Experimentally, Cs2NaCeCl6 (Fm-3m) has an optical gap of 3.52 eV (nanostructure, UV-vis absorption). With HSE06 hybrid DFT, we obtain for substitutional Rb on the Cs site (RbCs) in Cs2NaCeCl6 (Fm-3m, No. 225) (1 of 8 replaced) (remark: doubtful) a computed widest gap in the density of states around EF of 4.811 eV.